First-principles data

At the G0W0 with spin-orbit coupling level, ordered CdTe0.75S0.25 [R3m, #160] shows a theoretical band gap of 1.0 eV. According to r2SCANh, Rb3NaLuTaO6 [C2, #5] has a static dielectric constant of 13. At the r²SCAN level, Na2ScInS4 [R-3m, #166] shows a formation energy of -1.6 eV per atom. According to Boltzmann equation in PET-MAD, on a structure that the potential relaxed and DFT didn't, SrPb4Se5 [I4/m, #87] (temperature: 300) has a mean width of the phonons, as a share of their frequency, at 300 K by the Boltzmann equation in a learned potential of 10.60 %. At the Boltzmann equation in the hybrid HSE06 level, chalcopyrite ZnSnN2 [I-42d, #122] (temperature: 300) shows a mean lattice thermal conductivity in HSE06 at 300 K of 47.2 W/(m K), a lattice thermal conductivity in its worst direction at 300 K by the Boltzmann equation in HSE06 of 44.57 W/(m K), a ratio of the best direction's lattice thermal conductivity to the worst's at 300 K by the Boltzmann equation in HSE06 of 1.18, a mean width of the phonons, as a share of their frequency, at 300 K by the Boltzmann equation in HSE06 of 0.42 % and a share of the lattice thermal conductivity that is tunnelling between modes at 300 K by the Boltzmann equation in HSE06 of 0.71 %. Experimentally, In0.5Ga0.5N (alloy, wurtzite, P63mc) has a band gap of 1.75 eV (film, 295 K, optical absorption). At the HSE06 level, ordered In0.5Ga0.5N [Pna21, #33] shows a theoretical band gap of 1.7 eV. At the HSE06 level, OsB4 [P42/nmc, #137] shows a net magnetic moment of 0.0 μB per atom. According to r²SCAN, the (100) facet of InAlO3 [C2/m, #12] has a surface energy of 0.6 J/m². At the r²SCAN level, Ba2Ti2O5 [P4/mmm] shows a width of the hyperbolic range of photon energy of 0.00 eV, a chroma C* of 6, a lightness L* of 45, a redness a* of -2, a yellowness b* of -6 and a least plasma energy over polarisations of 0.84 eV. At the HSEsol level, CsHgBSe3 [Cmcm, #63] shows a theoretical least direct gap of 2.08 eV, a theoretical band gap with spin-orbit coupling of 1.91 eV, a density of 4.69 g/cm³ and an energy above competing phases of 96 meV/atom. At the r2SCAN+rVV10 level, ordered Ga0.25Al0.75Sb [P-43m, #215] shows a lattice thermal conductivity along a at 300 K by the Boltzmann equation in r2SCAN of 41.42 W/(m K), a lattice thermal conductivity along b at 300 K by the Boltzmann equation in r2SCAN of 41.42 W/(m K), a lattice thermal conductivity along c at 300 K by the Boltzmann equation in r2SCAN of 41.42 W/(m K), a free path beyond which half of the heat is carried at 300 K by the Boltzmann equation in r2SCAN of 769.5 nm, a mean lattice thermal conductivity with one isotope of each element at 300 K by the Boltzmann equation in r2SCAN of 42.34 W/(m K) and a share of the heat-carrying phonons' scattering that is by four-phonon collisions at 300 K by the Boltzmann equation in r2SCAN of 17.0 %. At the HSE06 with independent particles level, BaLa2MnS5 [I4/mcm] (wavelength: 193) shows an absorption coefficient at 193 nm on HSE06's bands of 117.42 per μm and an electronic permittivity by independent particles on HSE06's bands of 5.92. According to r²SCAN, BeSnP2 [I-42d, #122] (temperature: 300, carriers: electrons, doping: 19) has a ratio of the best axis's peak power factor with electrons at 300 K by AMSET to the worst axis's at that doping of 9.0, a peak figure of merit with electrons at 300 K for an assumed lattice of 0.64, an electrons' deformation potential of 1.8 eV, an electronic permittivity, as AMSET was given it of 9.8 and a static permittivity, as AMSET was given it of 11.8. According to HSE06, AgGa2Si2AsP4 [C2, #5] (temperature: 300, grain: 50) has a lattice thermal conductivity in its best direction at 300 K by the Boltzmann equation in HSE06 of 13.70 W/(m K), a mean lattice thermal conductivity with one isotope of each element at 300 K by the Boltzmann equation in HSE06 of 12.90 W/(m K), a share of the heat-carrying phonons' scattering that is by four-phonon collisions at 300 K by the Boltzmann equation in HSE06 of 5.8 %, a free path beyond which half of the heat is carried at 300 K by the Boltzmann equation in HSE06 of 398.0 nm, a lattice thermal conductivity along a at 300 K by the Boltzmann equation in HSE06 of 13.24 W/(m K) and a lattice thermal conductivity along b at 300 K by the Boltzmann equation in HSE06 of 12.08 W/(m K). According to r2SCAN+U, Reuss's bound at 300 K, MgRh2TiO6 [R3, #146] has a Reuss bulk modulus at 300 K by r2SCAN+U of 206.5 GPa. Measurements on AgGaTe2 (I-42d) find a volume of 29.51 Å³/atom (diffraction). According to r²SCAN, chalcopyrite AgGaTe2 has a volume of 31 Å³ per atom. According to r2SCAN+U, Bi2FeGaO6 [Pc, #7] has a density of 8.59 g/cm³. At the r2SCAN with the gap of HSE06, with independent particles level, cubic SrTcO3 shows a film's extinction coefficient k at 365 nm of 1.56 and a film's refractive index n at 365 nm of 3.81. According to PBEsol, Cr2GaB [P63/mmc, #194] has a bulk modulus of 193 GPa. According to HSE06, Mg6GeO8 [Fm-3m, #225] has a theoretical band gap of 6.2 eV. At the r²SCAN level, SiB4P3 [P-43m, #215] shows a shear modulus of 96 GPa and a Young's modulus of 240 GPa. At the HSE06 level, Y7O6F9 [P2/c, #13] shows a theoretical band gap of 6.5 eV. At the r2SCAN with independent particles and HSE06's gap, at long wavelengths level, Sc(C2H3O3N2)(OH)F [P21, #4] (gap: HSE06, wavelength: 589, thickness: 500) shows a long-wave refractive index by independent particles of 1.62 and a long-wave birefringence by independent particles of 0.176. At the r2SCAN+rVV10 level, CuCdMnPtO6 [Pmmm, #47] shows a bulk modulus of 208 GPa.